Compound; Symmetry; System; Theory; Mean atomic volume [A^3/atom]; experiment
ZnB2CSi; #31; -; PBEsol; 12.4; -
Cu2CdSnO4; #12; (001)-plane biaxial strain: +0.75%; MACE-MPA-0 (machine-learned potential); 14.9; -
Zr3TiS8; Amm2; at 3 GPa; PBE; 19.5; -
V2SiN2S2; P-6m2; -; MACE-MPA-0 (machine-learned potential); 11.7; -
ordered GaSb0.75P0.25; #215; (001)-plane biaxial strain: +1%; PBEsol; 26.4; -
CuAl3; R-3m; -; SevenNet-l3i5 (machine-learned potential); 15.0; -
Sr4HgCdGe2; #166; -; SevenNet-l3i5 (machine-learned potential); 30.5; -
Ca2Pb3Sn3; #115; (001)-plane biaxial strain: +1.5%; PBEsol; 27.7; -
K2Y2S3O; #6; -; r2SCAN; 24.0; -
PbSi3CGe3; R3m; at 6 GPa; PBE; 19.2; -
osbornite (titanium(III) nitride); -; -; PBEsol; 9.3; volume = 9.49 Å³/atom (diffraction)
GaInAsSb; #25; -; r2SCAN; 28.6; -
Ca2NI; #166; uniaxial [11-20] strain of -3%; PBEsol; 21.7; -
PbAl2ZrO6; #123; -; LDA; 9.9; -
RuCo2; #140; -; MACE-MPA-0 (machine-learned potential); 12.8; -
PtNi3Ge2Si2; #99; -; SevenNet-l3i5 (machine-learned potential); 13.3; -
TiMo; #65; -; PET-OMat-S (machine-learned potential); 15.9; -
NbTi3Si4; #47; (001)-plane biaxial strain: +1.5%; PET-OMat-S (machine-learned potential); 15.3; -
CsLiS; #194; -; r2SCAN; 27.9; -
1T-LiTiSe2; #164; -; revTPSS; 18.0; -
PdAg3Au2Sn2; Pm; +0.5% biaxial strain in the (010) plane; PBE; 18.9; -
WMoGe2Si2; P4/mmm; -; PBEsol; 14.1; -
DyFeCo4; #187; (0001)-plane biaxial strain: -0.5%; PBEsol; 13.1; -
TaCo3; #166; under 15 GPa; PET-OMAD-S (machine-learned potential); 11.0; TaCo3 (R-3m) at ambient pressure: volume = 12.21 Å³/atom (diffraction)
4H-germanium carbide; -; starting from the P63mc structure; GFN1-xTB (tight binding); 12.4; -
NiAl3; I4/mmm; -; BLYP; 14.8; -
L12 YPt3; -; -; vdW-DF-cx; 16.9; volume = 16.84 Å³/atom (diffraction)
Co4HfZrSi4; #123; uniaxial [110] strain of +1.2%; PET-OMat-S (machine-learned potential); 13.5; -
zirconium silicon sulfide; #129; (001)-plane biaxial strain: +0.5%; LDA; 16.3; unstrained ZrSiS (P4/nmm): volume = 16.86 Å³/atom (diffraction)
Bi3SbTe6; #160; (0001)-plane biaxial strain: -0.5%; LDA; 32.6; -
La2Ru6SiGe3; #187; (0001)-plane biaxial strain: -3.6%; PBE; 17.0; -
NbTa; Pm-3m; -; PBE; 18.3; -